Calculated properties

* UNI [P4/nmm, #129]: r2SCAN+D3(BJ) mean atomic volume 24 Å3/atom; vs measured: volume = 24.43 Å³/atom (diffraction)
* La2AlGaO6 [P2_1/c, #14]: mBEEF electron band mass 0.95 m_e
* Ti2TaNbAl10Hg2 [P4mm, #99], intermediate pair configuration: optB88-vdW (remark: doubtful: it includes the strain energy of another functional's geometry) pair binding energy (negative = bound) -0.630 eV
* LaScPt2Zn [I-4m2]: PET-OMAD-S (machine-learned potential) elastic constant C44 11.12 GPa, Poisson's ratio (Hill) 0.445
* Ga2PSb [C2/m, #12], (010) surface plane, t_film = 7.3 Å: LDA WF 4.8 eV
* Sc4Ta2BC3 [P1, #1]: HSE formation energy -0.6 eV/atom
* ZrTaIr6 [P4/mmm, #123], neutral tantalum-site vacancy (VTa), 32-atom host supercell: r²SCAN average outward movement of the atoms coordinating the defect site -0.038 Å, maximum displacement of a host atom from its unrelaxed position 0.039 Å
* MgBrAt [C2/m], sheet, 1 layer: rVV10 theoretical Eg^dir 2.750 eV
* MgZnIn4Si2N8 [Amm2]: HSEsol theoretical VBM–CBM gap 2.1 eV
* Sc3GaCN [P-3m1, #164], substitutional tungsten impurity at the scandium site (WSc) (next to 3 C), 1 in every 18 substituted: r²SCAN D(E) averaged from about 0.4 eV below to about 0.4 eV above EF 0.364 states/eV per atom
* MgPb3S4 [C2/m, #12], substitutional silver impurity at the magnesium site (AgMg), 1 in every 6 substituted: GGA-PBEsol lattice parameter a 6.999 Å, cell parameter along the b axis 4.032 Å, lattice parameter c 26.81 Å, average bond length at the dopant site (6 nearest neighbors) 2.797 Å, relative change in volume per atom -0.166 %
* MnNiS4 [Imma, #74], substitutional nitrogen impurity at the sulfur site (NS) (next to 2 Mn and 1 Ni), N doping level: 12.5%: LDA (remark: not the ground state) D(E) averaged from about 0.4 eV below to about 0.4 eV above EF 0.485 states/eV per atom, DOS spin polarization near EF -6.43 %, M_tot per cell 4.111 Bohr magnetons, maximum site-projected spin moment 2.197 Bohr magnetons
* antimony monophosphide [R3m, #160], 2D slab, 2-layer slab: TASK (remark: doubtful) electron affinity χ 3.0 eV
* Sr4MgZnSb2As2 [Cm]: MACE-MPA-0+D3(BJ) (machine-learned potential) polycrystalline shear modulus in the Voigt-Reuss-Hill approximation 21.54 GPa, Hill Young's modulus EH 55.03 GPa, Γ-point frequency of the computational cell's topmost phonon branch 258.9 cm-1, mixing enthalpy with respect to Cm Sr4MgZnSb4 and Cm Sr4MgZnAs4 8.232 meV atom⁻¹, Poisson's ratio (Hill) 0.277, longitudinal wave velocity of the polycrystalline aggregate 3.852 km/s
* γ-tellurium(IV) oxide, (100) surface plane, t_film = 4.3 Å: r²SCAN specific surface energy 0.2 J/m²
* copper aluminium ditelluride [Pm, #6], 2D slab, 3-layer slab: HSE06+D3 theoretical Eg^dir 1.597 eV; vs measured: bulk CuAlTe2 (I-42d): band gap = 2.06 eV
* Cu2CdSiSSe3 [Cm, #8], (010) surface plane, t_film = 8.0 Å: HSE theoretical Eg^dir 2.272 eV
* Sc4Ir3Ni [I4/mmm], Ru substituting for Ir (site 1 of 2), 1 in 12: GGA-PBEsol energy of substitution 0.8 eV
* CsCl-type ScAl: rSCAN D(E) averaged from about 0.4 eV below to about 0.4 eV above EF 0.466 states/eV per atom
* SrLa2S2F4 [I4/mmm, #139], (100) surface plane, t_film = 4.0 Å: HISS theoretical Eg^dir 4.956 eV
* KZrF5 [Immm], (001) surface, 13.7 Å film: HSE theoretical Eg^dir 8.134 eV
* HfFeRhAl [F-43m]: HSE (remark: doubtful) theoretical Eg^dir 1.103 eV
* Sr2Hf3S8 [C2/m, #12], substitutional phosphorus impurity at the sulfur site (PS) (site 2 of 3), 1 in every 16 substituted: GGA-PBEsol M_tot per cell 1 Bohr magnetons, maximum site-projected spin moment 0.436 Bohr magnetons
* Sr4Zn3Si [Pmm2, #25], substitutional gallium impurity at the zinc site (GaZn) (site 1 of 3), 1 in every 12 substituted: HSE D(E) averaged from about 0.4 eV below to about 0.4 eV above EF 0.565 states/eV per atom
* RbCdInCl6 [P312, #149], (11-20) surface plane, t_film = 13.3 Å: LDA (remark: doubtful: it includes the strain energy of another functional's geometry) specific surface energy 0.2 J/m²
* Ti2STe3 [Pm, #6], substitutional bismuth impurity at the tellurium site (BiTe) (site 2 of 3), 1 in every 12 substituted: r2SCAN+SOC (remark: doubtful: it includes the strain energy of another functional's geometry) energy of substitution 1.4 eV
* HfCr2Al5 [C2/m, #12], substitutional titanium impurity at the hafnium site (TiHf), 1 in every 4 substituted: GGA-PBEsol (remark: doubtful: the cells may be in different spin or electronic states, so their differences needn't come from the stated change) energy of substitution 0.1 eV
* SrMgIn3 [I-4m2, #119], (100) surface plane, t_film = 7.0 Å: HSE WF 3.7 eV
* Sc4Sn2N [I4/mmm, #139]: GGA-PBEsol mean atomic volume 20 Å3/atom
* Zr4VC2N3 [Imm2, #44], neutral carbon-site vacancy (v_C) (site 1 of 2), 30 atoms per supercell, pure elements as reference: HSE (remark: doubtful: it includes the strain energy of another functional's geometry) defect formation energy 0.8 eV
* D024 ZrPd3 [P63/mmc], (0001) surface, 11.5 Å film: PET-OMat-S (machine-learned potential) specific surface energy 1.5 J/m²
* Eu2RuH6 [Fm-3m, #225], (110) surface plane, t_film = 5.2 Å: HSE electron affinity χ 1.8 eV